Calculated properties

When trigonal AlGaSSe (space group P-3m1) is calculated with HISS (remark: doubtful: the cells may differ in a second way, such as a distortion that only some of them made, so their differences needn't come from the stated change), the theoretical direct band gap is 3.299 eV.
When a (10-11) slab of alpha-boron (4.0 Å film) is calculated with hybrid DFT (HSE06), the theoretical direct band gap is 0.740 eV. When B (amorphous) is measured, the smallest direct gap is 1.38 eV (film, from spectral dependence of imaginary permittivity, optical constants).
When a (001) slab of monoclinic Al$_2$O$_3$ (alumina) (space group P2$_1$/c) (5.0 Å film) is calculated with hybrid DFT (HSE06), the theoretical direct band gap is 5.625 eV. When bulk Al2O3 (R-3c) is measured, the band gap is 8.8 eV.
We ran HSE12s on a (10-11) slab of hexagonal SnBr$_2$ (tin(II) bromide) (space group P6$_3$/m) (8.1 Å film) and found that its theoretical direct band gap is 3.661 eV. In experiments on bulk SnBr2 (Pnma), the band gap is 3.4 eV.